Comparing methods with experiment: lattice constant a

LaFe4Sb12 (Im-3). Calculations give 8.981 Å with DFT-LDA, 9.12 Å with HSEsol, 9.053 Å with GGA-PBEsol, 9.514 Å with LAK and 9.257 Å with HSE. Measurements give 9.139 Å (filled skutterudite).

Th2Cu (I4/mcm). Calculations give 7.316 Å with r²SCAN. In the lab it is 7.324 Å (diffraction) and 7.28 Å (C16).

LaPdIn (P-62m). Calculations give 7.751 Å with GGA-PBE and 7.701 Å with r²SCAN. In the lab it is 7.729 Å (Fe2P type).

alpha-NbO2 (I41/a). Calculations give 13.7 Å with r2SCAN+D4, 13.79 Å with GGA-PBE, 13.72 Å with r²SCAN, 13.51 Å with DFT-LDA and 13.72 Å with PBE0. In the lab it is 13.71 Å (tetragonal, distorted rutile superstructure, X-ray diffraction).

ThOs2 (Fd-3m). Calculations give 7.637 Å with GGA-PBEsol and 7.694 Å with r²SCAN. Measurements give 7.704 Å (MgCu2 type).

Sr3Fe2O5Cl2 (I4/mmm). Calculations give 3.912 Å with PBE+D3(BJ). Measurements give 3.938 Å (diffraction), 3.947 Å (powder XRD) and 3.942 Å (diffraction).

Ti3ZnC2 MAX phase. Calculations give 3.064 Å with r²SCAN. In the lab it is 3.094 Å (powder XRD).

Na4IrO4 (I4/m). Calculations give 7.262 Å with GGA-PBE and 7.091 Å with GGA-PBEsol. Experiment gives 7.184 Å (tetragonal, 300 K, powder XRD).